DFT results

We ran DFT (PBEsol) on Zn₃MgO₄ (space group Pmm2, no. 25) and found that its volume per atom is 11.9 Å³/atom.
We ran PET-OMAD-S (machine-learned potential) on Hg₂MgTe₃ (space group I-4m2, no. 119) (uniaxial strain ∥ [110]: -2.4%) and found that its volume per atom is 34.1 Å³/atom.
When K₄Sb₂O₅ (space group Amm2, no. 38) (uniaxial strain ∥ [001]: -1.2%) is calculated with DFT (PBE), the volume per atom is 21.5 Å³/atom.
When GeSi₇ (space group Pm, no. 6) (uniaxial strain ∥ [001]: -2.4%) is calculated with DFT (PBEsol), the volume per atom is 20.1 Å³/atom.
When Ti₂HfSr₃O₉ (space group P-3m1, no. 164) (under biaxial strain of -1.5% in the (0001) plane) is calculated with MACE-MPA-0 (machine-learned potential), the volume per atom is 12.6 Å³/atom.
When boron monoarsenide (space group P6₃/mmc, no. 194) (uniaxial strain ∥ [11-20]: +3%) is calculated with GFN1-xTB (tight binding), the volume per atom is 17.5 Å³/atom. In the lab, unstrained BAs (F-43m) shows a volume of 13.63 Å³/atom (diffraction).
When Cu₂CeGe₂ (space group I4/mmm, no. 139) (under biaxial strain of +2.25% in the (001) plane) is calculated with DFT (PBE), the volume per atom is 18.1 Å³/atom.
We ran GFN1-xTB (tight binding) on InAl₃P₄ (space group P-43m, no. 215) (under biaxial strain of -0.5% in the (001) plane) and found that its volume per atom is 22.6 Å³/atom.
When ZrGe₂O₆ (space group C222, no. 21) is calculated with rigid-ion Morse (force field), the volume per atom is 20.2 Å³/atom.
We ran DFT (PBEsol) on lanthanum tungsten nitride (space group R3c, no. 161) and found that its volume per atom is 12.7 Å³/atom.
When Ru₂TaTi (space group P4/mmm, no. 123) (under biaxial strain of -0.5% in the (001) plane) is calculated with PET-MAD-S 1.6 (machine-learned potential), the volume per atom is 15.2 Å³/atom.
We ran SevenNet-l3i5 (machine-learned potential) on V₂TiNaO₆ (space group Cm, no. 8) and found that its volume per atom is 12.9 Å³/atom.